Formula  Symmetry  Case  Theory  Remark  Volume [Å³ per atom]  expt.
FePd5  P-62m  -  r2SCAN  -  14.6  -
Al4NP2As  #115  -  BEEF-vdW  -  18.3  -
KAg2PTe4  #121  -  optPBE-vdW  -  33.2  -
RbLi2VO4  #121  -  PET-MAD-S 1.6 (machine-learned potential)  -  13.3  -
ordered Sn0.5Ge0.5S0.5Te0.5  #6  (100) biaxial strain, ε = -0.5%  rev-vdW-DF2  -  28.9  -
Mg2V2I3Br5  Cm  -  r²SCAN+D3(BJ)  not the ground state  29.1  -
TaIr2Au  Immm  -  PBEsol  -  15.4  -
ordered In0.25Al0.75Sb  #215  P = 2 GPa  r2SCAN  -  29.8  -
Ta2NbRu6Pt3  #12  P = 2 GPa  SevenNet-0 (machine-learned potential)  -  15.1  -
Cs2NaInI4  #10  -  PBEsol  -  45.3  -
Ga2PN  #26  -  r2SCAN  -  15.4  -
zircon lutetium orthovanadate  -  P = 6 GPa  LDA  -  11.8  LuVO4 (I41/amd) at ambient pressure: volume 12.80 Å³/atom (298 K, diffraction)
Au5Ag  #65  -  PET-OMAD-S (machine-learned potential)  -  16.9  -
ordered ZrSSe0.5Te0.5  #156  -  rVV10  -  25.7  -
TaNbCo3Cu  #160  (0001) biaxial strain, ε = +3%  PET-OMat-S (machine-learned potential)  -  13.4  -
BaSrCaWO6  #216  -  LDA  -  13.9  -
NiPdP  #189  -  r²SCAN+rVV10  -  12.8  -
ordered Co3Si0.5Ge0.5  #225  -  r2SCAN  -  11.3  -
Ba3W2O9  #166  -  r2SCAN  -  14.2  Ba3W2O9 (R-3c): volume 14.80 Å³/atom (diffraction)
YAl2CNO  #166  -  HISS  -  12.0  -
SrCu2Te2  #164  -  r2SCAN  -  25.6  -
ZrMn2O6  #162  -  PBEsol  not the ground state  10.2  -
MnSnS4  #10  -  r²SCAN+rVV10  -  20.7  -
Ta6CN5  #187  -  PET-OMat-S (machine-learned potential)  -  11.0  -
LuB  #11  -  MS-PBEl  -  16.5  -
Ca2La2Ir3RuSn4  #42  -  r²SCAN+rVV10+SOC  -  23.8  -
PdB  #63  -  PBEsol  -  10.1  -
ordered NaBa0.75Sr0.25As  #215  -  CAM-B3LYP  -  34.1  -
In3NPAs  #156  P = 4 GPa  rMS-RPBEl  -  22.3  -
TiAs2S6  R3  +1.5% biaxial strain in the (0001) plane  rVV10  -  25.1  -
Ca2Ni3  #164  -  r2SCAN  -  22.2  -
Ti2CN4  P-3m1  -  r2SCAN  -  10.5  -